Calculated properties

Compound & Space group & Theory & Volume in a learned potential, at its own relaxed structure [Å³ per atom] & Formation energy in a learned potential, at its own relaxed structures [eV per atom] & Energy above rivals in a learned potential, at its own relaxed structures [meV per atom] & observed \\
\hline
Cu7Si2 & P-3m1 & the learned potential PET-MAD, at its own relaxed structure and not DFT's & 11.62 & -0.024 & 56 & - \\
ScGeNbO$_{6}$ & P$\bar{1}$ & the learned potential PET-MAD, at its own relaxed structure and not DFT's & 12.04 & -2.770 & 82 & - \\
Ba2ZnO3 & Cmcm & the learned potential PET-MAD, at its own relaxed structure and not DFT's & 18.16 & -2.440 & 51 & Ba2ZnO3 (C2/c): volume 17.36 Å³/atom (diffraction) \\
Al$_{4}$LaSi$_{3}$ & Pc & the learned potential PET-MAD, at its own relaxed structure and not DFT's & 20.53 & -0.208 & 85 & - \\
Sc$_{2}$Se$_{3}$ & Immm & the learned potential PET-MAD, at its own relaxed structure and not DFT's & 24.48 & -1.947 & 33 & - \\
Al$_{2}$Se$_{3}$ & P2$_{1}$/m & the learned potential PET-MAD, at its own relaxed structure and not DFT's & 23.44 & -0.991 & 24 & Al2Se3 (Cc): volume 24.63 Å³/atom (diffraction); Al2Se3 (phase not stated): formation enthalpy -129 kcal/mol (298 K) \\
TaCu$_{2}$O$_{4}$ & P2 & the learned potential PET-MAD, at its own relaxed structure and not DFT's & 13.29 & -1.697 & 161 & - \\
AlAu & P4/nmm & the learned potential PET-MAD, at its own relaxed structure and not DFT's & 17.29 & -0.303 & 98 & AlAu (β): formation enthalpy -0.401 eV/atom \\
Sn$_{4}$AuNb$_{2}$ & P4/mbm & the learned potential PET-MAD, at its own relaxed structure and not DFT's & 21.42 & -0.032 & 105 & - \\
AlGaCo & I4/mmm & the learned potential PET-OMATPES, at its own relaxed structure and not DFT's & 14.68 & -0.261 & 118 & - \\
BaZnSb2O5 & P-1 & the learned potential PET-MAD, at its own relaxed structure and not DFT's & 19.35 & -1.847 & 59 & - \\
CoBaN & Pnma & the learned potential PET-OMATPES, at its own relaxed structure and not DFT's & 20.58 & -0.569 & -51 & - \\
Al$_{2}$Mn & I4$_{1}$/amd & the learned potential PET-OMATPES, at its own relaxed structure and not DFT's & 14.13 & -0.299 & -7 & - \\
SnZn$_{5}$Ti$_{2}$ & Pbam & the learned potential PET-MAD, at its own relaxed structure and not DFT's & 15.63 & -0.256 & -16 & - \\
TaS$_{3}$ & P$\bar{1}$ & the learned potential PET-MAD, at its own relaxed structure and not DFT's & 19.66 & -0.885 & 66 & TaS3 (P21/m): volume 18.56 Å³/atom (diffraction) \\
Cu$_{6}$P & P4/mmm & the learned potential PET-MAD, at its own relaxed structure and not DFT's & 12.34 & 0.003 & 47 & - \\